When a neutral vacant In site (VIn) (site 1 of 2) in tetragonal ordered In₀.₇₅Ga₀.₂₅P (P-4m2) (calculated in a cell of 32 atoms) is calculated with hybrid DFT (HSE06), the calculated widest gap near the Fermi level is 1.083 eV and the calculated gap between filled and empty levels is 0.000 eV. Experimentally, In0.75Ga0.25P (P63mc) has a band gap of 1.6 eV (nanostructure, 10 K, photoluminescence assigned to band-to-band emission).

We ran DFT (PBEsol) on La substituting for Y in Y2ScAlO6 (P21/c) (1 in 8) and found that its calculated widest gap near the Fermi level is 4.513 eV and its calculated gap between filled and empty levels is 4.513 eV.

We ran r2SCAN+D4 on a neutral S-on-Te antisite in MgZn5S5Te (P3m1) (48-atom cell) and found that its calculated widest gap near the Fermi level is 1.228 eV and its calculated gap between filled and empty levels is 1.228 eV.

When Ga substituting for N in SiN2 (Pa-3) (1 in 32) is calculated with DFT (r2SCAN), the calculated widest gap near the Fermi level is 2.305 eV and the calculated gap between filled and empty levels is 0.986 eV.

We ran r2SCAN+D3(BJ)-ATM on As at the S position (AsS) in rhombohedral ordered W₀.₅Mo₀.₅S₀.₅Se₁.₅ (R3m) (1 out of 4) and found that its calculated widest gap near the Fermi level is 0.618 eV and its calculated gap between filled and empty levels is 0.000 eV.

When Ti at the In position (TiIn) in thortveitite-type indium disilicate (1 out of 8) is calculated with hybrid DFT (HSE06), the calculated widest gap near the Fermi level is 2.784 eV, the calculated gap between filled and empty levels is 2.158 eV, the net spin moment of the cell is 1 μB and the largest spin moment on one atom is 0.789 μB.

We ran hybrid DFT (HSE06) on a neutral Zn-on-Hg antisite (site 1 of 3) in CdHg3ZnSe5 (Imm2) (30-atom cell) and found that its calculated widest gap near the Fermi level is 0.649 eV and its calculated gap between filled and empty levels is 0.649 eV.

When orthorhombic La₂ZrO₅ (Cmcm) is calculated with HSEsol, the calculated widest gap near the Fermi level is 4.995 eV and the calculated gap between filled and empty levels is 4.995 eV.